First-principles data

Compound  Symmetry  System  Functional  Remark  Result  observed
Al6NbTi  Cmme  -  r2SCAN  -  density of electronic states g(E) within roughly 0.4 eV on either side of the Fermi level 0.289 states/eV per atom  -
tetragonal platinous sulfide  -  under biaxial strain of +1.5% in the (001) plane, other dimensions fixed  PET-OMAD-S (machine-learned potential)  without LO-TO splitting  highest-frequency Γ mode without LO–TO splitting 443 cm^-1  -
ZrSSe  Pmn21  -  r2SCAN+rVV10  -  formation energy from the elements -1.7 eV/atom  -
Al4BaO7  C2/c  -  r2SCAN  -  formation energy from the elements -3.4 eV/atom  -
Ga2ZnTa  P4/mmm  constrained to the TaZnAl2 lattice  LDA  doubtful  average vF 6.053 10⁵ m/s  -
C6H22Br4N2Sn  P-1  at 3 GPa  EV93  -  harmonic mean of the directional hole effective masses 2.567 mₑ  -
ε-titanium(II) oxide  -  -  AM05  doubtful: the average over energy may be far from the value at the Fermi level itself, and can even change the other way  density of electronic states g(E) within roughly 0.2 eV on either side of the Fermi level 0.169 states/eV per atom  -
RhLaSiP  P4/nmm  -  PBEsol  without LO-TO splitting  highest-frequency Γ mode without LO–TO splitting 501 cm^-1  -
Cd4AtI7  Cm  -  SCAN+rVV10  doubtful: it includes the strain energy of another functional's geometry  formation energy from the elements -0.9 eV/atom  -
Ni4Mo5  I4/mmm  uniaxial strain ∥ [110]: +1%  r2SCAN  -  average lateral strain -0.404 %  -
C5H8N4O4  Cc  -  rVV10  -  volume per atom 9 Å³ per atom  volume = 9.56 Å³/atom (293 K, diffraction)
HfCsCl3  P6_3/mmc  -  TASK  -  theoretical energy gap 0.0 eV  -